Benchmark for C14H18MgO (C2/c)

Volume: experiment: 9.29 Å³/atom (193 K, diffraction) | calculated: r2SCAN+rVV10 8.37 Å³/atom